* Ca2Zn3STe4 (R3m): r²SCAN (remark: without LO-TO splitting) ω_max(Γ) 297 1/cm
* Zr2AgGa (Pmm2): PBEsol mass density 7.965 g/cc, avg. NN distance rNN 2.885 angstrom, lattice parameter a 3.065 angstrom, unit-cell parameter b 4.875 angstrom, lattice parameter c 5.023 angstrom, Ga-site bond length averaged over the 12 nearest neighbours 2.982 angstrom
* Sb2SO6 (C2/c): LDA (remark: doubtful: it relaxed to a cell whose proportions differ from the given one's by over 8%) cell volume per atom 13 Å³/atom
* FrK4Br5 (Immm), uniaxial [010] strain of +1.2%: r²SCAN static k value 6
* LaPdO4 (P-1): r²SCAN G_Hill 35.62 GPa, E_VRH 95.34 GPa, isotropic Poisson ratio (VRH) 0.338, polycrystalline longitudinal elastic wave velocity vl 4.880 km s⁻¹, S-wave velocity of the polycrystalline material 2.412 km s⁻¹, θD from elastic constants 334.6 K
* Zr2N2Se (P-3m1): RPA@r2SCAN formation enthalpy -1.7 eV atom⁻¹
* Al2PTaO8 (Cmmm): SevenNet-l3i5 (machine-learned potential) softest optical mode frequency at q = 0 (negative if unstable) 48.55 1/cm
* NaBiSe2 (R3m): rSCAN formation enthalpy -0.8 eV atom⁻¹
* HfSnO4 (I4_1/amd): PBEsol (remark: without LO-TO splitting) ω_max(Γ) 838 1/cm
* beryllium selenide (P4_2/mnm): HSE06 calculated Eg 3.7 eV [measured: BeSe (F-43m): band gap = 4.0 eV]
* Mn3Ga (Fm-3m): HISS D(E) averaged from about 0.2 eV below to about 0.2 eV above EF 0.270 states/eV per atom, spin polarization ratio near the Fermi energy -7.65 %, maximum spin magnetic moment on a single atom 4.605 μ_B [measured: Mn3Ga (I4/mmm): ordered moment = 3 μB (powder, for Mn, neutron diffraction)]
* SrH2PbO2Cl2 (Cm): HSE03 (remark: doubtful) me* 0.84 m₀
* CoPt5 (P-62m): PBEsol magnetic moment 0.7 Bohr magnetons per atom
* MgHg4STe4 (I-4m2), +1.5% equibiaxial strain in (001): r²SCAN strain perpendicular to the (001) plane -2.209 %
* NbTiPtSe6 (P3m1): rVV10 K0 42 GPa
* LaCo2NiCu2 (Cccm): WC (remark: doubtful: it includes the strain energy of another functional's geometry) mixing enthalpy with respect to P6/mmm LaNi3Cu2 and P6/mmm LaCo3Cu2 36.39 meV atom⁻¹